Computed values

Compound; Symmetry; Case; Method; Remark; Result; measured
Cs3NbO4; Imm2; +1.5% biaxial strain in the (001) plane; DFT (LDA); -; theoretical E_gap 3.1 eV; -
SnBrI; Pnma, #62; under biaxial strain of +1.5% in the (001) plane, other dimensions fixed; r2SCAN+rVV10; -; "mean nearest-neighbor separation 2.862 Å; shortest I nearest-neighbour distance 3.075 Å; distance from I to its farthest first-shell neighbor 3.075 Å"; -
HfMoPtS6; P3m1; -; rev-vdW-DF2; -; DOS within ~0.2 eV of EF 0.191 states/eV per atom; -
YSc4Mn5; P4/mmm, #123; -; DFT-PBEsol; -; "density 5.319 g/cm^3; mean nearest-neighbor separation 2.778 Å; lattice constant a 3.214 Å; unit-cell parameter c 16.43 Å; d_avg (Sc site to first-shell neighbours) 2.874 Å"; -
6H-ZnS; P63mc; -; DFT-PBEsol; -; theoretical direct band gap 2.109 eV; band gap = 3.84 eV (6H)
TiMo3Se6Te2; Imm2, #44; P = 4 GPa; r2SCAN+D3(BJ); -; "distance from Ti to its farthest first-shell neighbor 2.560 Å; volume strain εV -7.287 %"; -
K2TaBr6; Fm-3m, #225; -; LAK; doubtful: it includes the strain energy of another functional's geometry; formation enthalpy -1.6 eV per atom; -
SnGe3C6; R3m; -; DFT-HSE06; -; theoretical E_gap 0.0 eV; -
scheelite ZrGeO4; -; under biaxial strain of -1.5% in the (001) plane; HSEsol; -; theoretical direct band gap 6.082 eV; -
La4RhCu3; Pmm2; -; PBEsol+DMFT; -; "largest long-lived d-shell local moment in the paramagnetic state 0.027 Bohr magnetons; largest instantaneous d-shell magnetic moment 1.181 Bohr magnetons; QP mass enhancement 1.007"; -
AlGaTe2; P4/nmm, #129; under biaxial strain of -1% in the (001) plane; AM05; doubtful: the k-mesh, or the interpolation on it, may be too coarse; DOS within ~0.2 eV of EF 0.429 states/eV per atom; -
MgCu2HfTe4; I-42m, #121; -; DFT-PBEsol; -; average volume per atom 29 Å^3/atom; -
In4Al2NAs5; P3m1, #156; under biaxial strain of -3% in the (0001) plane; PET-OMat-S (machine-learned potential); -; "elastic strain energy 16.86 meV/atom; average in-plane stress (σxx + σyy)/2 (tensile > 0) -3.699 GPa"; -
CsPbInCl6; P312, #149; under biaxial strain of -1.5% in the (0001) plane; DFT-HSE06; -; theoretical E_gap 4.6 eV; -
Hg3ZnSe3Te; Pm, #6; with the lattice vectors of Cd3ZnSe3Te; HISS; -; theoretical E_gap 0.7 eV; -
Rh5MgAl4; P4/mmm, #123; -; DFT-r2SCAN; -; theoretical E_gap 0.0 eV; -
Hf2TiGeO8; Cmmm, #65; -; GW (G0W0 from r2SCAN); -; theoretical direct band gap 3.518 eV; -
Ti2Co3Al; Cmmm; -; MACE-MPA-0 (machine-learned potential); -; wavenumber of the lowest-lying optical phonon at the Brillouin zone centre (negative if imaginary) 129.7 cm^-1; -
Mn6S4SeTe; Cm, #8; -; DFT-PBEsol; not the ground state; formation enthalpy -0.2 eV per atom; -
CsLaS2; R-3m, #166; under biaxial strain of +1.6% in the (11-20) plane; TASK; doubtful; directional harmonic mean hole mass ⟨1/mh*⟩⁻¹ 1.012 m0; -
Sn7C2Si5; R3m, #160; -; PET-OMAD-S (machine-learned potential); -; "Voigt–Reuss–Hill shear modulus 24.41 GPa; Hill Young's modulus EH 65.26 GPa; elastic modulus C11 97.84 GPa; elastic modulus C12 44.12 GPa; elastic modulus C13 48.41 GPa; elastic modulus C33 127.2 GPa"; -
Cs3BiBr6; Fm-3m, #225; -; DFT (LDA); -; average volume per atom 44 Å^3/atom; -
TiNbAl6; Cmme, #67; P = 6 GPa; DFT-r2SCAN; -; DOS within ~0.4 eV of EF 0.279 states/eV per atom; -
LaFeO3; Imma, #74; under biaxial strain of -0.8% in the (001) plane; DFT-r2SCAN; -; "DOS within ~0.2 eV of EF 0.198 states/eV per atom; DOS spin polarization near EF -18.55 %; maximum local spin moment 4.010 Bohr magnetons; elastic strain energy 1.463 meV/atom; average in-plane stress (σxx + σyy)/2 (tensile > 0) -2.238 GPa"; unstrained LaFeO3 (Pnma): ordered moment = 3.77 μB (powder, for Fe, time-of-flight neutron diffraction)